Calculated properties

[PET-MAD-S 1.6+D3(BJ) (machine-learned potential)] trigonal Te, (0001) biaxial strain, ε = -1%: V/N = 35 Å^3/atom [experiment: unstrained Te (P3221): volume = 33.77 Å³/atom (diffraction)]
[rigid-ion Morse (force field)] ordered Zr0.5Ti0.5O2 (Pmn21, no. 31): V/N = 19 Å^3/atom
[GFN1-xTB (tight binding)] BN (P-6m2, no. 187), (0001) biaxial strain, ε = -0.8%: V/N = 9 Å^3/atom [experiment: unstrained BN (F-43m): volume = 5.91 Å³/atom (diffraction)]
[LDA] SnGe2SiO8 (Cmm2): V/N = 9 Å^3/atom
[GGA-PBE] MoN (P63/mmc), at 8 GPa: V/N = 10 Å^3/atom [experiment: MoN (P63mc) at ambient pressure: volume = 10.01 Å³/atom (diffraction)]
[GGA-PBEsol] K2As2SnS6 (P-3, no. 147), ε_[11-20] = -0.75%, uniaxial: V/N = 25 Å^3/atom [experiment: unstrained K2As2SnS6 (P-3): volume = 25.59 Å³/atom (293 K, diffraction)]
[GGA-PBE] Mg2GeZn2O5 (R3m, no. 160): V/N = 13 Å^3/atom
[GGA-PBEsol] K2MgTiO4 (Pmm2): V/N = 13 Å^3/atom
[GGA-PBE] NiZrF6 (Fm-3m, no. 225): V/N = 16 Å^3/atom
[PW91] CuAu-ordered GaSb0.5As0.5 (P-4m2, no. 115), (100) biaxial strain, ε = +1.5%: V/N = 28 Å^3/atom
[GGA-PBE] HfGe3O8 (Pmmm, no. 47): V/N = 11 Å^3/atom
[GGA-PBEsol] Zr4WC5 (R-3m, no. 166): V/N = 12 Å^3/atom
[PET-OMAD-S (machine-learned potential)] In3As2Sb (Imm2): V/N = 30 Å^3/atom
[PET-OMAD-S (machine-learned potential)] NaLiSbNbS6 (R3), +4.5% uniaxial strain along [0001]: V/N = 25 Å^3/atom
[PET-OMat-S (machine-learned potential)] Li7NbO6 (R3, no. 146): V/N = 9 Å^3/atom
[GGA-PBE] Ta2NbCN2 (Pm, no. 6), (100) biaxial strain, ε = -1.5%: V/N = 12 Å^3/atom